Formula & Space group & System & Method & Remark & Result & experiment \\
\hline
PbMgFeH6 & F-43m & - & PBE & - & hole eff. mass (directional harmonic avg.) 2.841 m_e & - \\
Ti6CN5 & C2/m & -1.5% biaxial strain in the (001) plane & PBE & - & a 9.389 Å; lattice parameter b 4.192 Å; lattice parameter c 6.075 Å; volumetric mass density 5.398 g cm⁻³; nearest-neighbor distance averaged over all atoms 2.096 Å; minimum first-shell distance around N 2.096 Å & - \\
Ga4In2S3Se3 & - & isolated sheet, uniaxial strain εxx = +3%, x ∥ shortest lattice vector & PBEsol & doubtful & minimum first-shell distance around Ga 2.306 Å & - \\
Dy2MnO5Sr & P4/mbm & - & PBE+U & - & a 6.516 Å; lattice parameter c 5.673 Å & - \\
Sn4SSe3 & Cc & - & HSE06 & doubtful: the step to a band edge, which was taken from another method's bands, may not hold here & theoretical bandgap 0.00 eV & Sn4SSe3 (alloy, Pnma): band gap = 0.99 eV (77 K) \\
CuAu-ordered InGaP2 & P-4m2 & - & GFN1-xTB (tight binding) & - & mean atomic volume 24.1 Å3/atom & - \\
AsCu4Sb & P4mm & +2% uniaxial strain parallel to [100] & PBEsol & - & mean atomic volume 14.9 Å3/atom & - \\
O6RuSr2Zr & I4/m & - & r2SCAN & - & mean atomic volume 13.0 Å3/atom & - \\
NiPd & R-3m & - & PBEsol & - & magnetic moment 0.54 μB/atom & - \\
Sc2InGaO6 & P-3m1 & - & PBEsol & - & theoretical bandgap 2.12 eV & - \\
Ag3Sn & Pmmn & in the Cu3Sn lattice & PBE & - & nearest-neighbor distance averaged over all atoms 2.695 Å; mean bond length between the Ag site and its 12 nearest neighbours 2.747 Å & - \\
tetragonal lead titanate & P4mm & +1.5% biaxial strain parallel to (100), zero out-of-plane strain & PBE0 & - & theoretical lowest direct bandgap 4.399 eV & - \\
CsGa7 & R-3m & -4.5% uniaxial strain along [1-100] & PBEsol & - & density of states within about 0.4 eV of the Fermi energy 0.166 states/eV per atom; elastic strain energy 10.62 meV/atom; uniaxial stress (tension positive) -3.125 GPa & - \\
Ge15Si & P3m1 & - & PBEsol & - & mean atomic volume 22.6 Å3/atom & - \\
O6Sr2TiZr & Fm-3m & - & PBEsol & - & energy relative to the P4/mmm phase -14.80 meV/atom & - \\
WCrP2I2 & P-6m2 & - & LDA & - & density of states within about 0.2 eV of the Fermi energy 0.637 states/eV per atom & - \\